Calculated properties

## Fe$_{2}$Rh$_{4}$SnPb [Cmmm]
HSE06 hybrid DFT results
atomic volume: 15.2 Å³/atom

## Pt$_{3}$Au$_{2}$ [P$\bar{3}$m1], (11$\bar{2}$0)-plane biaxial strain: +3%
EAM (force field) results
atomic volume: 17.1 Å³/atom

## LiBS$_{2}$ (lithium metathioborate) [I$\bar{4}$2d]
r2SCAN meta-GGA results
atomic volume: 14.8 Å³/atom

## HfIrRhIn [I$\bar{4}$m2]
r2SCAN meta-GGA results
atomic volume: 16.7 Å³/atom

## LiNbCoAl [F-43m]
r2SCAN meta-GGA results
atomic volume: 13.0 Å³/atom

## In$_{4}$SeS$_{3}$ [Pm]
rVV10 results
atomic volume: 28.3 Å³/atom

## Cu$_{2}$CdSnSe$_{3}$S [Cm]
PET-OMat-S (machine-learned potential) results
atomic volume: 24.4 Å³/atom

## CdAlBiSe [R3m]
r2SCAN+D3(BJ) results
atomic volume: 29.8 Å³/atom

## W$_{7}$Ru [C2/m]
DFT (PBEsol) results
atomic volume: 15.4 Å³/atom

## TiNbF$_{6}$ [Fm$\bar{3}$m]
DFT (PBEsol) results
atomic volume: 16.1 Å³/atom

## LaNi2As2 [I4/mmm], +1.5% biaxial strain in the (001) plane
DFT (PBEsol) results
atomic volume: 16.9 Å³/atom

## FeRhNi$_{4}$ [Amm2]
MACE-MPA-0 (machine-learned potential) results
atomic volume: 11.7 Å³/atom

## zincblende zinc oxide
DFT-LDA results
atomic volume: 11.4 Å³/atom
measured: ZnO (P63mc): volume 11.90 Å³/atom (293 K, diffraction)

## AuGa [P$\bar{6}$m2]
r2SCAN meta-GGA results
atomic volume: 19.0 Å³/atom
measured: AuGa (Pnma): volume 17.14 Å³/atom (diffraction)

## Si2Ge3C [Imm2]
GFN1-xTB (tight binding) results
atomic volume: 19.5 Å³/atom

## AcF$_{2}$I [P$\bar{3}$m1]
HSE06+D3(BJ) results
atomic volume: 23.3 Å³/atom